DFT results

At the PBEsol level, an ultrathin sheet of MoPtS$_{4}$ shows a density of states within about 0.2 eV of the Fermi level of 0.525 states/eV per atom.
According to SCAN, PtGa$_{2}$ (Fm$\bar{3}$m) (fixed PtSn$_{2}$ cell) has a density of states within about 0.2 eV of the Fermi level of 0.470 states/eV per atom and a mean Fermi velocity of 8.235 10⁵ m/s.
At the AM05 level, an ultrathin sheet of HfMoZr$_{2}$Te$_{8}$ (remark: doubtful) shows a density of states within about 0.2 eV of the Fermi level of 0.539 states/eV per atom.
At the PBEsol level, tetragonal MoGe$_{2}$ ((001)-plane biaxial strain: -0.5%) shows a density of states within about 0.2 eV of the Fermi level of 0.241 states/eV per atom, a mean Fermi velocity of 4.053 10⁵ m/s, an energy relative to the unstrained cell of 1.046 meV/atom and a mean in-plane stress, positive in tension of -2.087 GPa.
According to PBE, ordered Hf$_{0.5}$Ti$_{0.5}$Si$_{2}$ (Amm2) ((001)-plane biaxial strain: +1.5%) has a density of states within about 0.2 eV of the Fermi level of 0.261 states/eV per atom, an energy relative to the unstrained cell of 6.128 meV/atom and a mean in-plane stress, positive in tension of 4.288 GPa.
According to LDA, RuVO4 (Cmmm) (+0.5% biaxial strain in the (001) plane) has a density of states within about 0.2 eV of the Fermi level of 0.570 states/eV per atom.
At the PBEsol level, Al1 Bi2 O6 Ti1 (I4/m) (P = 12 GPa) shows a density of states within about 0.2 eV of the Fermi level of 0.320 states/eV per atom.
At the PBE level, ordered Hg$_{0.75}$Zn$_{0.25}$ (Pm$\bar{3}$m) shows a density of states within about 0.2 eV of the Fermi level of 0.300 states/eV per atom and a mean Fermi velocity of 13.49 10⁵ m/s.
At the r2SCAN level, NbW (Cmme) shows a density of states within about 0.2 eV of the Fermi level of 0.605 states/eV per atom.
At the PBE level, Fe$_{2}$Co$_{3}$Ni$_{3}$ (Pmmm) ((001)-plane biaxial strain: +4.5%) shows a density of states within about 0.2 eV of the Fermi level of 0.828 states/eV per atom, a spin polarisation near the Fermi level of -56.85 % and a largest spin moment on one atom of 2.698 μB.
According to revPBE, 3C-BaRuO$_{3}$ (+2% [111] uniaxial strain, lateral dimensions fixed) (remark: doubtful) has a density of states within about 0.2 eV of the Fermi level of 0.472 states/eV per atom and a largest spin moment on one atom of 1.278 μB.
According to PBEsol, CoAl (R$\bar{3}$m) ((0001)-plane biaxial strain: +1%) has a density of states within about 0.2 eV of the Fermi level of 0.786 states/eV per atom, a mean Fermi velocity of 2.717 10⁵ m/s, a spin polarisation near the Fermi level of -45.69 % and a largest spin moment on one atom of 1.540 μB.
At the PBEsol level, YCu (Pm$\bar{3}$m) (fixed YZn cell) shows a density of states within about 0.2 eV of the Fermi level of 0.614 states/eV per atom and a mean Fermi velocity of 5.582 10⁵ m/s.
At the PBE level, NiAs-type MoN (P6$_{3}$/mmc) shows a density of states within about 0.2 eV of the Fermi level of 0.482 states/eV per atom.
According to PBE+D3(BJ), BiP (F-43m) has a density of states within about 0.2 eV of the Fermi level of 0.441 states/eV per atom and an energy relative to the R3m structure of 394.5 meV/atom.
At the PBEsol level, C54 TiSi2 (Fddd) (+3% uniaxial strain along [001], other dimensions held) shows a density of states within about 0.2 eV of the Fermi level of 0.398 states/eV per atom.
At the PBEsol level, a sheet of TaSnSe4 shows a density of states within about 0.2 eV of the Fermi level of 0.269 states/eV per atom.
According to revTPSS, TiMoAl4 (Amm2) has a density of states within about 0.2 eV of the Fermi level of 0.628 states/eV per atom.
At the PBE level, Ni$_{3}$Pd (Fm$\bar{3}$m) (under 8 GPa pressure) shows a density of states within about 0.2 eV of the Fermi level of 1.497 states/eV per atom, a spin polarisation near the Fermi level of -59.96 % and a largest spin moment on one atom of 0.634 μB.
At the PBE level, HfTi$_{2}$IrSi$_{4}$ (Pm) (biaxially strained by +2.4% in the (001) plane, cell otherwise fixed) shows a density of states within about 0.2 eV of the Fermi level of 0.527 states/eV per atom, an energy relative to the unstrained cell of 18.45 meV/atom and a mean in-plane stress, positive in tension of 7.814 GPa.
According to r2SCAN, AuPdSnBi (P3m1) has a density of states within about 0.2 eV of the Fermi level of 0.405 states/eV per atom.
At the r2SCAN level, Hf2V2Si3Ge (Pm) (+0.8% biaxial strain in the (001) plane) shows a density of states within about 0.2 eV of the Fermi level of 0.511 states/eV per atom, an energy relative to the unstrained cell of 1.636 meV/atom and a mean in-plane stress, positive in tension of 2.088 GPa.
According to LDA, TiReS$_{4}$ (P$\bar{6}$m2) has a density of states within about 0.2 eV of the Fermi level of 0.724 states/eV per atom.
Experiment gives MnS (Fm-3m) an ordered moment of 5 μB (α, for Mn, 4.2 K). According to r²SCAN+rVV10, alabandite (MnS) (remark: not the ground state) has a density of states within about 0.2 eV of the Fermi level of 0.140 states/eV per atom, a spin polarisation near the Fermi level of 30.01 % and a largest spin moment on one atom of 4.488 μB.
According to PBEsol, Hf$_{4}$N$_{3}$ (I4/mmm) (-0.75% uniaxial strain parallel to [001]) has a density of states within about 0.2 eV of the Fermi level of 0.431 states/eV per atom, an energy relative to the unstrained cell of 0.975 meV/atom and a uniaxial stress, positive in tension of -2.860 GPa.
At the PBEsol level, NiCdO$_{4}$ (Amm2) shows a density of states within about 0.2 eV of the Fermi level of 0.487 states/eV per atom, a spin polarisation near the Fermi level of -9.89 % and a largest spin moment on one atom of 0.084 μB.
Experiment gives LiMnAs (tetragonal, antiferromagnetic, P4/nmm) an ordered moment of 3.72 μB (for Mn, 1.6 K, neutron powder diffraction). At the PBEsol level, LiMnAs (P4/nmm) shows a density of states within about 0.2 eV of the Fermi level of 0.410 states/eV per atom, a spin polarisation near the Fermi level of 11.22 % and a largest spin moment on one atom of 1.675 μB.
At the PBE level, Mn3S2Se (I-4m2) (remark: not the ground state; doubtful) shows a density of states within about 0.2 eV of the Fermi level of 0.283 states/eV per atom and a spin polarisation near the Fermi level of -27.83 %.
At the WC level, BiSbN2Cl2 (Cmmm) (at 1.5 GPa) (remark: doubtful) shows a density of states within about 0.2 eV of the Fermi level of 0.322 states/eV per atom.
According to LAK, MnFeGe (P6$_{3}$/mmc) ((0001)-plane biaxial strain: -0.5%) has a density of states within about 0.2 eV of the Fermi level of 0.973 states/eV per atom, a spin polarisation near the Fermi level of -67.49 % and a largest spin moment on one atom of 3.311 μB.
According to r2SCAN, TiNiZn$_{2}$ (Fm$\bar{3}$m) has a density of states within about 0.2 eV of the Fermi level of 0.471 states/eV per atom and a mean Fermi velocity of 2.989 10⁵ m/s.
At the PBE level, ordered W$_{0.5}$Mo$_{0.5}$Co$_{3}$ (P$\bar{6}$m2) shows a density of states within about 0.2 eV of the Fermi level of 0.713 states/eV per atom, a spin polarisation near the Fermi level of -15.42 % and a largest spin moment on one atom of 0.383 μB.